Volume, by material and method

### Sr2SnS4 (Ama2)
| source | value | notes |
|---|---|---|
| DFT-HSE06 | 27.4 Å³/atom | calculated |
| DFT-r2SCAN | 27.34 Å³/atom | calculated |
| DFT-PBE | 27.74 Å³/atom | calculated |
| lab | 26.61 Å³/atom | diffraction |

### cubic K2SeBr6
| source | value | notes |
|---|---|---|
| DFT-PBE | 33.77 Å³/atom | calculated |
| PBE+D3(BJ) | 31.21 Å³/atom | calculated |
| vdW-DF-cx | 31.34 Å³/atom | calculated |
| lab | 30.91 Å³/atom | diffraction |

### RbNp(SO4)2 (P21/c)
| source | value | notes |
|---|---|---|
| r2SCAN+U | 14.46 Å³/atom | calculated |
| DFT-r2SCAN | 14.43 Å³/atom | calculated |
| lab | 14.26 Å³/atom | 296 K, diffraction |

### CsCu2Cl3 (Cmcm)
| source | value | notes |
|---|---|---|
| DFT-HSE06 | 28.2 Å³/atom | calculated |
| r2SCAN+rVV10 | 24.46 Å³/atom | calculated |
| DFT-r2SCAN | 26.27 Å³/atom | calculated |
| lab | 26.32 Å³/atom | diffraction |
| lab | 26.35 Å³/atom | diffraction |

### C9H7NO2 (P21)
| source | value | notes |
|---|---|---|
| r2SCAN+rVV10 | 9.27 Å³/atom | calculated |
| lab | 10.46 Å³/atom | 294 K, diffraction |

### Cr3BO6 (Pnma)
| source | value | notes |
|---|---|---|
| r2SCAN+U | 9.2 Å³/atom | calculated |
| DFT-HSE06 | 9.12 Å³/atom | calculated |
| DFT-r2SCAN | 9.15 Å³/atom | calculated |
| lab | 9.14 Å³/atom | diffraction |

### LaZn (Pm-3m)
| source | value | notes |
|---|---|---|
| DFT (LDA) | 24.19 Å³/atom | calculated |
| DFT-PBE | 26.64 Å³/atom | calculated |
| DFT-r2SCAN | 26.47 Å³/atom | calculated |
| lab | 26.37 Å³/atom | diffraction |

### AgMo6Br13 (P-1)
| source | value | notes |
|---|---|---|
| r2SCAN+U+rVV10 | 27.08 Å³/atom | calculated |
| lab | 26.92 Å³/atom | diffraction |

### POBr3 (Pnma)
| source | value | notes |
|---|---|---|
| r2SCAN+rVV10 | 27.25 Å³/atom | calculated |
| r2SCAN+D4 | 28.08 Å³/atom | calculated |
| HSE06+D3 | 27.34 Å³/atom | calculated |
| lab | 29.13 Å³/atom | diffraction |

### Ba3(AsO4)2 (R-3m)
| source | value | notes |
|---|---|---|
| DFT-r2SCAN | 15.81 Å³/atom | calculated |
| DFT-PBEsol | 15.48 Å³/atom | calculated |
| DFT-HSE06 | 15.89 Å³/atom | calculated |
| lab | 15.63 Å³/atom | diffraction |

### Ba2TbSbO6 (Fm-3m)
| source | value | notes |
|---|---|---|
| DFT-PBEsol | 14.96 Å³/atom | calculated |
| DFT-HSE06 | 15.05 Å³/atom | calculated |
| DFT-r2SCAN | 15.13 Å³/atom | calculated |
| lab | 15.09 Å³/atom | diffraction |

### perfluoropentacene (C22F14)
| source | value | notes |
|---|---|---|
| r2SCAN+rVV10 | 10.43 Å³/atom | calculated |
| r2SCAN+D4 | 10.73 Å³/atom | calculated |
| lab | 11.07 Å³/atom | 173 K, diffraction |

### C2H6Cl4STe (P21/c)
| source | value | notes |
|---|---|---|
| r2SCAN+rVV10 | 16.23 Å³/atom | calculated |
| lab | 16.44 Å³/atom | 120 K, diffraction |

### ferroelectric NaNO2
| source | value | notes |
|---|---|---|
| DFT-PBE | 13.98 Å³/atom | calculated |
| DFT (LDA) | 12.06 Å³/atom | calculated |
| DFT-PBEsol | 13.27 Å³/atom | calculated |
| lab | 13.92 Å³/atom | diffraction |
| lab | 13.00 Å³/atom | 30 K, diffraction |

### Cs2S3 (Cmc21)
| source | value | notes |
|---|---|---|
| DFT-HSE06 | 36.18 Å³/atom | calculated |
| DFT-PBE | 36.78 Å³/atom | calculated |
| DFT-r2SCAN | 35.14 Å³/atom | calculated |
| lab | 34.21 Å³/atom | diffraction |

### L12 MgAg3
| source | value | notes |
|---|---|---|
| DFT-PBE | 18.01 Å³/atom | calculated |
| DFT (LDA) | 16.3 Å³/atom | calculated |
| DFT-HSE06 | 17.9 Å³/atom | calculated |
| lab | 17.34 Å³/atom | diffraction |